K3MnO3 (P21/c): theory against experiment

Volume: expt.: 18.13 Å³/atom (diffraction) | calculated: r²SCAN 17.92 Å³/atom; r2SCAN+U 18.07 Å³/atom